DFT results

When ordered VTiS2.5Se1.5 [#6] (at the lattice parameters of V2Sn2S5Se3) is calculated with rev-vdW-DF2, the average nearest-neighbor distance is 2.410 Å and the mean bond length between the Ti site and its 6 nearest neighbours is 2.525 Å.
We ran DFT-HSE06 on Cs2RbTl3I6 [C2/m] (-3.6% biaxial strain in the (001) plane, other dimensions held) and found that its calculated minimum vertical band gap is 3.896 eV, its energy relative to the unstrained structure is 10.45 meV/atom and its ⟨σ∥⟩ (tension positive) is -1.041 GPa.
When MnNi5Al4 [P4/mmm] is calculated with MACE-MPA-0 (machine-learned potential) (remark: without LO-TO splitting), the highest phonon wavenumber at q = 0 (without LO–TO splitting) is 339 cm^-1.
When Rh3CuAl4 [#47] is calculated with MS-PBEl, the DOS near EF (about ±0.2 eV) is 0.397 states/eV per atom.
When Zr6SiGe5 [#5] is calculated with MS2, the DOS near EF (about ±0.4 eV) is 0.365 states/eV per atom.
When La4FeCuCo2Ge8 [#8] (-4.5% (001) biaxial strain, out-of-plane dimension fixed) is calculated with PET-OMAD-S (machine-learned potential), the energy relative to the unstrained structure is 51.75 meV/atom and the ⟨σ∥⟩ (tension positive) is -10.83 GPa.
When Fe2AlB2 [Cmmm] (+5.4% shear strain between [100] and [001]) is calculated with DFT-r2SCAN, the DOS near EF (about ±0.2 eV) is 0.142 states/eV per atom, the near-EF spin polarization is 64.08 % and the highest spin moment of any atom is 1.602 μ_B. As measured, unstrained Fe2AlB2 (Cmmm) has an ordered moment of 1.22 μB (for Fe, 5 K, SQUID saturation magnetization per Fe atom).
When BaSrH2Br4 [P1] (P1 order with 50% unlike pairs) is calculated with DFT-PBEsol, the formation enthalpy is -1.74 eV atom⁻¹.